Calculated properties

Within GGA-PBEsol, rhombohedral In5Al3Sb8 in R3m, No. 160 is found to have an elastic constant C44 of 20.60 GPa, a Poisson's ratio (Hill average) of 0.283, a Vickers hardness (empirical estimate) of 3.541 GPa, a longitudinal speed of sound in a polycrystal of 3.861 km/s, a transverse speed of sound in a polycrystal of 2.123 km/s and an elastic Debye temperature of 220.8 K. Within GGA-PBEsol, trigonal BaSrAg2As2 in P-3m1, No. 164 is found to have an elastic constant C44 of 30.76 GPa, a Poisson's ratio (Hill average) of 0.240, a longitudinal speed of sound in a polycrystal of 3.939 km/s, a transverse speed of sound in a polycrystal of 2.305 km/s and an elastic Debye temperature of 258.9 K. trigonal Ti6Ga2O in P-3m1, No. 164 was studied in MACE-MPA-0 (machine-learned potential) (remark: doubtful: the cell is unstable against strain in DFT), where its elastic constant C44 equals 74.96 GPa, its Poisson's ratio (Hill average) equals 0.303, its longitudinal speed of sound in a polycrystal equals 6.561 km/s, its transverse speed of sound in a polycrystal equals 3.488 km/s and its elastic Debye temperature equals 470.9 K. lithium niobate-type magnesium titanate was studied in SevenNet-l3i5 (machine-learned potential), where its elastic constant C44 equals 54.05 GPa, its Poisson's ratio (Hill average) equals 0.315, its longitudinal speed of sound in a polycrystal equals 7.976 km/s, its transverse speed of sound in a polycrystal equals 4.147 km/s and its elastic Debye temperature equals 630.3 K. Experiment gives MgTiO3 (R-3) a Debye temperature of 687 K (from elastic constants, from the density and sound velocities measured by Liebermann). Experiment gives MgTiO3 (ilmenite structure, R-3) a longitudinal speed of sound of 8.38 km/s (polycrystal) and a transverse speed of sound of 4.49 km/s (polycrystal).